Calculated properties

Crystal	Space group	lab value	Functional	Mean atomic volume [Å^3/atom]
La₃Zn₃As₃N₂	P2₁/m, no. 11	-	r2SCAN+rVV10	20.6
Tl₂Rh₂O₇	Fd-3m, no. 227	-	r2SCAN meta-GGA	11.9
SmFeC2	Amm2	-	r2SCAN meta-GGA	13.1
W₃Sb₂O₁₂	P-3m1, no. 164	-	r2SCAN meta-GGA	17.8
HfNiAl	Pnma, no. 62	-	r2SCAN meta-GGA	15.5
Rb₁₂Zn₁₇GeS₂₄	C2, no. 5	-	r2SCAN meta-GGA	24.2
Zr₆Sn₂C	Fm-3m, no. 225	-	r2SCAN meta-GGA	20.5
NaCa3SiS3	I-43m	-	r2SCAN meta-GGA	23.4
Sc₃ZrAs₄	Pm-3m, no. 221	-	r2SCAN meta-GGA	20.4
MgScAlSe₄	Imma, no. 74	-	r2SCAN meta-GGA	23.3
ScIn(BO₃)₂	R-3, no. 148	-	r2SCAN meta-GGA	10.2
Rb(HNO₃)₂(NO₃)	P1, no. 1	-	r2SCAN+rVV10	12.7
CrSb₂O₆	P-3, no. 147	-	r2SCAN+U	11.7
AlSi2B4O5N4(OH)	P-1	-	r2SCAN meta-GGA	10.1
Ba₂Ru₃Ga₈	C2/m, no. 12	-	SCAN	21.8
Ir₄ZnAl₃	Pmmm, no. 47	-	r2SCAN meta-GGA	13.4
Tl2WO6	P321	-	r2SCAN+U	13.3
SrCaAlTaO6	I-4	-	r2SCAN meta-GGA	11.5
Bi₃InS₆	R3m, no. 160	-	HSE06+D3	23.8
Na₂USiO₆	P-1, no. 2	Na2USiO6 (I41/acd): volume 13.52 Å³/atom (diffraction)	r2SCAN meta-GGA	14.2
CdI	P-3m1, no. 164	-	r2SCAN+rVV10	37.1
MgPd₃S₄	I4/mmm, no. 139	-	r2SCAN meta-GGA	16.3
Ta₂RuAu	Fm-3m, no. 225	-	r2SCAN meta-GGA	16.9
Ni₃SnAs	Pnma, no. 62	-	r2SCAN meta-GGA	14.0
KAgV₂F₁₂	R-3, no. 148	-	r2SCAN meta-GGA	13.3
Hg₂(BF₄)F₃	C2/m, no. 12	-	HSE06+D3	16.9
EuAg7ZnIn7Te12Se4	P1	-	r2SCAN+rVV10	31.6
SiSe₂	I-43m, no. 217	SiSe2 (Ibam): volume 28.25 Å³/atom (diffraction)	r2SCAN meta-GGA	32.8
Ti₇Ta₂Sn₂C₆As₂	P2/m, no. 10	-	r2SCAN meta-GGA	13.7
Y₂Pt₅Ga₄	P-3m1, no. 164	-	r2SCAN meta-GGA	18.5
LiTiSi	P63/mmc	-	r2SCAN meta-GGA	14.8
LiMgHf₂B₅	P-3m1, no. 164	-	r2SCAN meta-GGA	11.8